Simulation summary

crystal & symmetry & case & functional & calculated bandgap [eV] & experiment \\
\hline
LiGaS$_2$ (lithium thiogallate) & I$\bar{4}$2d & - & GW (G0W0@HSE06) & 5.1 & LiGaS2 (Pna21): band gap 3.93 eV (300 K, optical absorption) \\
Ni$_3$Sn$_4$ & C2/m & at 20 gigapascals & AM05+SOC & 0.0 & Ni3Sn4 (C2/m) at ambient pressure: band gap 0 eV (metallic, no gap) \\
stannite Cu2ZnGeSe4 & I-42m & -2% biaxial strain in the (001) plane & HISS & 1.5 & unstrained Cu2ZnGeSe4 (phase not stated): band gap 1.63 eV (direct) \\
In2Ga3P4Sb & R3m & -0.8% biaxial strain in the (0001) plane & HSE06 hybrid DFT & 0.4 & - \\
GeCrTe$_3$ & R$\bar{3}$ & - & DFT-LDA & 0.4 & band gap 0.6 eV (indirect, approximate) \\
In$_2$Ga$_3$AlSb$_6$ & Pmm2 & - & HSE06 hybrid DFT & 0.6 & - \\
V$_7$Ru & Im$\bar{3}$m & - & N12-SX & 0.0 & - \\
Sc$_2$InN & P6$_3$/mmc & - & HSE06 hybrid DFT & 0.0 & - \\